Calculated properties

WC-type niobium mononitride by PBE → mean atomic volume 10.9 Å³/atom; vs experiment: volume = 10.44 Å³/atom (diffraction)
VTaO4 (Cmmm) by PET-OMat-S (machine-learned potential) → mean atomic volume 11.5 Å³/atom